[PET-OMat-S (machine-learned potential)] Cr₇Ge (Pm-3, No. 200): shear modulus (Hill average) = 102.2 GPa, Young's modulus (Hill average) = 265.3 GPa, elastic constant C11 = 386.8 GPa, elastic constant C12 = 134.7 GPa, elastic constant C44 = 88.80 GPa, Poisson's ratio (Hill average) = 0.298
[PET-OMat-S (machine-learned potential)] CuTlGeS4 (I-4): shear modulus (Hill average) = 17.61 GPa, Young's modulus (Hill average) = 44.84 GPa, elastic constant C11 = 47.29 GPa, elastic constant C12 = 20.70 GPa, elastic constant C13 = 28.80 GPa, elastic constant C33 = 47.13 GPa
[SevenNet-l3i5+D3(BJ) (machine-learned potential)] Sr₂OIBr (Ima2, No. 46): shear modulus (Hill average) = 6.20 GPa, Young's modulus (Hill average) = 17.38 GPa, highest zone-centre vibration of the computed cell = 455.6 cm⁻¹, energy of mixing from Sr2OI2 and Sr2OBr2 in the Ibam structure = 9.184 meV/atom, Poisson's ratio (Hill average) = 0.401, longitudinal speed of sound in a polycrystal = 2.889 km/s
[PET-OMat-S (machine-learned potential)] TaNb₂Ge₆ (C222, No. 21): shear modulus (Hill average) = 92.64 GPa, Young's modulus (Hill average) = 229.3 GPa, Poisson's ratio (Hill average) = 0.238, longitudinal speed of sound in a polycrystal = 5.474 km/s, transverse speed of sound in a polycrystal = 3.211 km/s, elastic Debye temperature = 416.5 K
[PET-OMAD-S (machine-learned potential)] half-Heusler HfIrSb (F-43m, No. 216): shear modulus (Hill average) = 54.70 GPa, Young's modulus (Hill average) = 147.6 GPa, elastic constant C11 = 225.1 GPa, elastic constant C12 = 132.3 GPa, elastic constant C44 = 61.04 GPa, Poisson's ratio (Hill average) = 0.349
[PET-OMat-S (machine-learned potential)] Ti2Pt2GaSb (I-42d): shear modulus (Hill average) = 53.76 GPa, Young's modulus (Hill average) = 142.6 GPa, elastic constant C11 = 190.1 GPa, elastic constant C12 = 112.1 GPa, elastic constant C13 = 110.7 GPa, elastic constant C33 = 186.2 GPa
[DFT (r2SCAN)] pyrite-type RuS2 (Pa-3), at 6 GPa: shear modulus (Hill average) = 140.7 GPa, Young's modulus (Hill average) = 345.6 GPa, elastic constant C11 = 479.3 GPa, elastic constant C12 = 78.02 GPa, elastic constant C44 = 110.6 GPa
[PET-OMAD-S (machine-learned potential)] Sn₂PbSiO₈ (Cmm2, No. 35): shear modulus (Hill average) = 86.65 GPa, Young's modulus (Hill average) = 225.7 GPa, Poisson's ratio (Hill average) = 0.302, longitudinal speed of sound in a polycrystal = 6.490 km/s, transverse speed of sound in a polycrystal = 3.455 km/s, elastic Debye temperature = 509.9 K
[rigid-ion Morse (force field)] ScZn₃AlO₆ (R3m, No. 160): shear modulus (Hill average) = 58.31 GPa, Young's modulus (Hill average) = 158.0 GPa, elastic constant C11 = 261.9 GPa, elastic constant C12 = 154.8 GPa, elastic constant C13 = 127.4 GPa, elastic constant C33 = 288.6 GPa
[PET-OMAD-S (machine-learned potential)] Ta3Cd (Cmmm): shear modulus (Hill average) = 45.28 GPa, Young's modulus (Hill average) = 123.4 GPa, Poisson's ratio (Hill average) = 0.363, longitudinal speed of sound in a polycrystal = 3.740 km/s, transverse speed of sound in a polycrystal = 1.734 km/s, elastic Debye temperature = 221.6 K
[PET-OMAD-S (machine-learned potential)] MgZn₂SSe₂ (I-4m2, No. 119): shear modulus (Hill average) = 22.40 GPa, Young's modulus (Hill average) = 59.74 GPa, elastic constant C11 = 99.45 GPa, elastic constant C12 = 28.96 GPa, elastic constant C13 = 49.82 GPa, elastic constant C33 = 82.36 GPa
[PET-OMAD-S (machine-learned potential)] YHfZn₄ (P4/mmm, No. 123): shear modulus (Hill average) = 39.41 GPa, Young's modulus (Hill average) = 102.4 GPa, elastic constant C11 = 106.7 GPa, elastic constant C12 = 73.72 GPa, elastic constant C13 = 69.20 GPa, elastic constant C33 = 132.5 GPa
[MACE-MPA-0 (machine-learned potential)] HfZr₂Nb₆Mo₃ (Cmmm, No. 65): shear modulus (Hill average) = 29.83 GPa, Young's modulus (Hill average) = 84.41 GPa, highest zone-centre vibration of the computed cell = 198.5 cm⁻¹, energy of mixing from HfNb2Mo and ZrNb2Mo in the P4/mmm structure = 0.629 meV/atom, Poisson's ratio (Hill average) = 0.415, longitudinal speed of sound in a polycrystal = 4.759 km/s
[MACE-MPA-0+D3(BJ) (machine-learned potential)] Al₂S₂Se (Imm2, No. 44): shear modulus (Hill average) = 24.28 GPa, Young's modulus (Hill average) = 62.08 GPa, Poisson's ratio (Hill average) = 0.279, longitudinal speed of sound in a polycrystal = 5.180 km/s, transverse speed of sound in a polycrystal = 2.870 km/s, elastic Debye temperature = 338.6 K
[PET-MAD-S 1.6 (machine-learned potential)] Rb₂CaCl₄ (I4/mmm, No. 139): shear modulus (Hill average) = 10.20 GPa, Young's modulus (Hill average) = 26.20 GPa, elastic constant C11 = 48.36 GPa, elastic constant C12 = 4.72 GPa, elastic constant C13 = 9.44 GPa, elastic constant C33 = 38.32 GPa
[DFT-PBEsol] Tl₂AsPF₈ (C2, No. 5): shear modulus (Hill average) = 3.63 GPa, Young's modulus (Hill average) = 10.07 GPa, highest zone-centre vibration of the computed cell = 747.6 cm⁻¹, energy of mixing from TlAsF4 and TlPF4 in the C2 structure = 4.100 meV/atom, Poisson's ratio (Hill average) = 0.389, longitudinal speed of sound in a polycrystal = 2.006 km/s
[PET-OMat-S (machine-learned potential)] BaScAu₂ (P4/mmm, No. 123): shear modulus (Hill average) = 21.49 GPa, Young's modulus (Hill average) = 57.36 GPa, elastic constant C11 = 77.12 GPa, elastic constant C12 = 42.41 GPa, elastic constant C13 = 45.24 GPa, elastic constant C33 = 105.9 GPa
[MACE-MPA-0 (machine-learned potential)] Ba₄Pb₃O₁₀ (I4/mmm, No. 139): shear modulus (Hill average) = 46.25 GPa, Young's modulus (Hill average) = 117.8 GPa, elastic constant C11 = 158.8 GPa, elastic constant C12 = 39.09 GPa, elastic constant C13 = 53.06 GPa, elastic constant C33 = 174.7 GPa
[PET-OMAD-S (machine-learned potential)] zinc-blende GaSb (F-43m): shear modulus (Hill average) = 26.31 GPa, Young's modulus (Hill average) = 66.75 GPa, elastic constant C11 = 71.03 GPa, elastic constant C12 = 36.57 GPa, elastic constant C44 = 34.94 GPa, Poisson's ratio (Hill average) = 0.269; vs lab value: shear modulus 34.2 GPa (isotropic average of measured elastic constants), Young's modulus 85 GPa (polycrystal, 298 K), C11 89.7 GPa (302 K, ultrasonic pulse-echo), C12 40.26 GPa (zincblende, 298 K), C44 43.22 GPa (cubic), Poisson's ratio 0.31 (zincblende)
[PET-MAD-S 1.6 (machine-learned potential)] NaLiCdSiS₂Se₂ (P1, No. 1): shear modulus (Hill average) = 12.85 GPa, Young's modulus (Hill average) = 34.53 GPa, Poisson's ratio (Hill average) = 0.343, longitudinal speed of sound in a polycrystal = 3.976 km/s, transverse speed of sound in a polycrystal = 1.942 km/s, elastic Debye temperature = 225.5 K
[PET-OMAD-S (machine-learned potential)] TaNbN₂ (P-62m, No. 189): shear modulus (Hill average) = 195.6 GPa, Young's modulus (Hill average) = 484.1 GPa, elastic constant C11 = 539.7 GPa, elastic constant C12 = 180.3 GPa, elastic constant C13 = 159.6 GPa, elastic constant C33 = 703.3 GPa
[MACE-MPA-0+D3(BJ) (machine-learned potential)] Li₂InBS₄ (I-4, No. 82): shear modulus (Hill average) = 23.30 GPa, Young's modulus (Hill average) = 61.50 GPa, elastic constant C11 = 81.01 GPa, elastic constant C12 = 35.51 GPa, elastic constant C13 = 50.91 GPa, elastic constant C33 = 75.92 GPa
[DFT (r2SCAN)] LaGdCo₆B₄ (P6/mmm, No. 191) (remark: doubtful): shear modulus (Hill average) = 126.1 GPa, Young's modulus (Hill average) = 313.9 GPa, elastic constant C11 = 387.1 GPa, elastic constant C12 = 111.1 GPa, elastic constant C13 = 130.5 GPa, elastic constant C33 = 325.4 GPa
[MACE-MPA-0 (machine-learned potential)] Pd₂AgZn₆ (P-62m, No. 189): shear modulus (Hill average) = 21.46 GPa, Young's modulus (Hill average) = 59.88 GPa, elastic constant C11 = 145.9 GPa, elastic constant C12 = 103.7 GPa, elastic constant C13 = 58.51 GPa, elastic constant C33 = 134.8 GPa